Simulation summary

K2CaCl6 [C2/m]; r2SCAN+rVV10; effective hole mass parallel to b 5.0 m0; hole effective mass at 11 degrees from the direction perpendicular to the ab plane 6.6 m0; valence-band hole effective mass at an angle of 11° to a 12 m0
Fr3RbS2 [P-4m2]; r2SCAN+rVV10; m_h (∥ ab) 2.6 m0; m_h* (∥ c) 1.9 m0
β-GaTe; r2SCAN+rVV10; m_h (∥ ab) 0.92 m0; m_h* (∥ c) 0.12 m0 [lab value: GaTe (C2/m): hole mass = 0.6 m_e (single crystal, density-of-states mass from a fit to Hall data); GaTe (monoclinic, C2/m): hole mass = 1.34 m_e]
Ho3ONSe2 [C2/m]; DFT-r2SCAN; effective hole mass parallel to b 0.73 m0; valence-band hole effective mass at an angle of 17° to a 0.88 m0; hole effective mass at 17 degrees from the direction perpendicular to the ab plane 2.5 m0
BaCr2H6 [Cmmm]; DFT-r2SCAN; m_h* (∥ c) 0.66 m0; effective hole mass parallel to b 1.2 m0; hole effective mass along a 2.4 m0
NaRaSb [P-62m]; r2SCAN+rVV10; m_h (∥ ab) 0.94 m0; m_h* (∥ c) 0.14 m0
Rb2NiP2 [Cmcm]; r2SCAN+rVV10; m_h* (∥ c) 0.52 m0; hole effective mass along a 43 m0
TlInP2S7 [C2]; r2SCAN+rVV10; effective hole mass parallel to b 0.83 m0; m_h at 2° to [001] 1.6 m0; m* of holes at 2° from the normal to (100) 3.9 m0
Sr2(Se2O5)(SeO3) [P-1]; DFT-r2SCAN; hole mass along an axis tilted 4° from [11−1] 5.7 m0; hole mass along an axis tilted 8° from [011] 11 m0; m* of holes at 20° from the normal to (100) 32 m0
Li2Ge2O5 [Ccc2]; DFT-r2SCAN; effective hole mass parallel to b 2.4 m0; m_h* (∥ c) 5.4 m0; hole effective mass along a 18 m0
Hg2TcF6 [P-1]; DFT-r2SCAN; hole mass along an axis tilted 8° from [111] 1.8 m0; valence-band hole effective mass at an angle of 19° to a 8.8 m0
H3B3O6 [Pnma]; r2SCAN+rVV10; hole effective mass along a 1.5 m0; effective hole mass parallel to b 10 m0; m_h* (∥ c) 24 m0
NH4InCl4 [I41/a]; r2SCAN+rVV10; m_h (∥ ab) 9.8 m0; m_h* (∥ c) 12 m0
TlCo2SbCl8 [C2/m]; r2SCAN+U+rVV10; effective hole mass parallel to b 3.5 m0; hole mass along an axis tilted 6° from [10−1] 4.3 m0; m*_h (∥ [101]) 14 m0
Ga2O3 [Cmc21]; DFT-r2SCAN; effective hole mass parallel to b 6.1 m0; hole effective mass along a 8.4 m0; m_h* (∥ c) 11 m0
C2H8NNaO6P2 [P-1]; r2SCAN+rVV10; valence-band hole effective mass at an angle of 5° to a 2.0 m0; hole mass along an axis tilted 16° from [01−1] 2.9 m0; hole mass along an axis tilted 17° from [111] 16 m0
C16H16N2O3S [P-1]; r2SCAN+rVV10; hole effective mass along a 5.6 m0
Rb2MoAs2O9 [P-1]; DFT-r2SCAN; hole mass along an axis tilted 5° from [011] 13 m0; hole mass along an axis tilted 13° from [1−11] 26 m0; hole mass along an axis tilted 14° from [11−1] 49 m0
BaSiP2 [I-42d]; r2SCAN+rVV10; m_h (∥ ab) 0.95 m0; m_h* (∥ c) 0.36 m0
Ba3CdTc2O9 [P-3m1]; DFT-r2SCAN; m_h (∥ ab) 2.5 m0; m_h* (∥ c) 20 m0
Sr3Pd2O6 [C2/c]; DFT-r2SCAN; hole mass along an axis tilted 2° from [101] 4.0 m0; hole mass along an axis tilted 21° from [10−1] 14 m0; effective hole mass parallel to b 15 m0
CsTl2MoCl8 [P2/m]; r2SCAN+U+rVV10; m*_h (∥ [101]) 0.84 m0; effective hole mass parallel to b 1.5 m0; hole mass along an axis tilted 11° from [10−1] 37 m0
CrNbO4 [Pbcn]; r2SCAN+U; hole effective mass along a 3.5 m0; m_h* (∥ c) 7.2 m0; effective hole mass parallel to b 38 m0
Ba3HfTa4O15 [Pc]; DFT-r2SCAN; hole effective mass along a 1.2 m0